Calculated properties

crystal, symmetry, method, remark, highest zone-center phonon frequency [cm⁻¹], lab value
CdISbSn, #59, PET-OMAD-S (machine-learned potential), without LO-TO splitting, 141, -
rock-salt RbF, Fm-3m, PBE+SOC, without LO-TO splitting, 142, highest zone-centre phonon 156 cm⁻¹ (far-infrared reflection)
AgAl2Cu, #160, PET-OMat-S (machine-learned potential), without LO-TO splitting, 324, -
TiSiO4, Cmcm, PBEsol, without LO-TO splitting, 995, -